First-principles data

Compound	Space group	System	Theory	Theoretical smallest direct gap [eV]	experiment
zincblende SiGe(110) surface	-	13.9-Å-thick slab passivated with hydrogen	r2SCANh	1.642	-
PbSnI6	R3	-	PBE+D3	0.586	-
SnSiGe2(110) surface	I-42d	8.4-Å-thick slab passivated with hydrogen	RPBE	1.213	-
InTe	P63/mmc	atomically thin sheet, 1-layer slab	PBE+D3	1.748	InTe (P63/mmc): band gap = 1.8 eV (film, 2 layers, scanning tunnelling spectroscopy)